First-principles data

Calculations on Ca3InP3 in Pnma with r2SCAN with spin–orbit coupling yield an intrinsic Seebeck coefficient at 600 K of -397 μV K⁻¹ and an intrinsic Seebeck coefficient at 900 K of -358 μV K⁻¹.
Calculations on Ag₂SnTeS₂ in Cmc2₁, orthorhombic with r2SCAN with spin–orbit coupling (remark: The undoped crystal's own electrons and holes change the coefficient by 10 μV/K or more up to 10¹⁸ per cm³ at 600 K and up to 10¹⁹ at 900 K, and the second set's often at heavier doping and lower temperature too. Those values, of which some even have their sign reversed, hang on the gap, and on giving electrons and holes the same relaxation time. r2SCAN usually makes a gap too narrow. HSE06 gives these bands a gap of 1.06 eV) yield a Seebeck coefficient S_c of the undoped material at 300 K of -629 μV K⁻¹, a Seebeck coefficient S_c of the undoped material at 600 K of -298 μV K⁻¹ and a Seebeck coefficient S_c of the undoped material at 900 K of -187 μV K⁻¹.
Calculations on perovskite samarium scandium oxide (temperature: 600 K) with r2SCAN yield a lattice thermal conductivity κ_L of 2.3 W/m·K, a monoisotopic lattice thermal conductivity of 2.3 W/m·K, a polycrystalline lattice thermal conductivity (100 nm grain size) of 1.9 W/m·K, a lattice thermal diffusivity α_L of 0.75 mm²/s, an isochoric heat capacity Cv of 3.07 MJ/(m³ K) and a heat-capacity-weighted anharmonic linewidth-to-frequency ratio in percent of 6.0.
With r2SCAN, we obtain for PrInO3 in Pnma (at 600 K) a κ_L along a of 2.2 W/m·K, a lattice thermal conductivity along [010] of 2.0 W/m·K and a lattice thermal conductivity along the c axis of 2.2 W/m·K.
With r2SCAN, we obtain for K₂CuP₄O₁₂ in Cc, monoclinic a magnetic moment per atom of 0.05 μ_B/atom.
With r2SCAN+rVV10, we obtain for ordered CdTe₀.₈Se₀.₂ in P3m1, trigonal an average on-site IFC (Cd) of 79 N/m, an average on-site IFC (Te) of 107 N/m and an average on-site IFC (Se) of 95 N/m.
Calculations on RbInS₂ in I4/mcm, tetragonal with r2SCAN+rVV10 yield an rms vibrational amplitude of rubidium along a single axis at T = 0 K of 0.051 Å, an rms vibrational amplitude of indium along a single axis at T = 0 K of 0.042 Å and an rms vibrational amplitude of sulfur along a single axis at T = 0 K of 0.056 Å.
Calculations on trirhenium nonachloride in R3̄m, rhombohedral with r2SCAN+rVV10 yield an axial strain ε_a (%) at a volume strain of 1% of 0.03 and a percentage lattice strain Δc/c at 1% volume dilatation of 0.94.
With r2SCAN, we obtain for NaLuP₂S₆ in P1̄, triclinic a vibrational Helmholtz free energy at 50 K of 46 meV/atom, a vibrational Helmholtz free energy at 100 K of 42 meV/atom, a vibrational Helmholtz free energy at 200 K of 26 meV/atom, a vibrational Helmholtz free energy at 298 K of 1 meV/atom, a vibrational Helmholtz free energy at 600 K of -117 meV/atom and a vibrational Helmholtz free energy at 1000 K of -332 meV/atom.
Experiment gives La2Co2O3Se2 (I4/mmm) a band gap of 1.4 eV (powder, optical absorption). Calculations on La₂Co₂O₃Se₂ in I4/mmm, tetragonal with r2SCAN yield a computed band gap E_g of 0.93 eV.
Calculations on Ba₃Sb₂O in Pbam, orthorhombic with r2SCAN+rVV10 yield an average on-site IFC (Ba) of 70 N/m, an average on-site IFC (Sb) of 74 N/m and an average on-site IFC (O) of 68 N/m.
Calculations on holes in CaO2 in Immm with r2SCAN with spin–orbit coupling yield a thermopower S with 1e+18 carriers/cm³ at 600 K of 707 μV K⁻¹, a thermopower S with 1e+19 carriers/cm³ at 600 K of 509 μV K⁻¹, a thermopower S with 1e+20 carriers/cm³ at 600 K of 314 μV K⁻¹ and a thermopower S with 1e+21 carriers/cm³ at 600 K of 145 μV K⁻¹.
Calculations on Ba₃Zn₅In₂O₁₁ in F4̄3m, cubic with r2SCAN yield a high-frequency edge of the phonon DOS of 614 cm^-1, a centroid of the phonon DOS of 281 cm^-1, a Debye temperature Θ_D based on the mean phonon frequency ⟨ω⟩ of 539 K, a largest frequency gap in the phonon band structure of 15 cm^-1, a zero-point energy of 52.3 meV/atom and a specific heat at constant volume at 298 K of 0.381 kJ/(kg K).
Calculations on Cd3ZnO4 in Cmmm with HSE06 with spin–orbit coupling yield a Seebeck coefficient along a at zero doping and T = 600 K of -560 μV K⁻¹, a Seebeck coefficient along a at zero doping and T = 900 K of -341 μV K⁻¹, a Seebeck coefficient along b at zero doping and T = 600 K of -279 μV K⁻¹, a Seebeck coefficient along b at zero doping and T = 900 K of -196 μV K⁻¹, a Seebeck coefficient S_c of the undoped material at 600 K of -550 μV K⁻¹ and a Seebeck coefficient S_c of the undoped material at 900 K of -334 μV K⁻¹.
With r2SCAN, we obtain for TiVN₂ in P4/mmm, tetragonal (temperature: 600 K) a third- to second-order force ratio F_3/F_2 in percent at classical thermal displacements of 20, a four-phonon percentage of the total scattering rate of heat-carrying phonons of 38 and a percent of lattice heat conduction due to interband phonon tunneling of 3.
Calculations on Sr₄SiP₄ in P4₂/nmc, tetragonal (temperature: 600 K) with r2SCAN+rVV10 yield an upper cut-off frequency enclosing 50% of the integrated spectral thermal conductivity κ(ω) of 40 cm^-1 and an upper cut-off frequency enclosing 90% of the integrated spectral thermal conductivity κ(ω) of 91 cm^-1.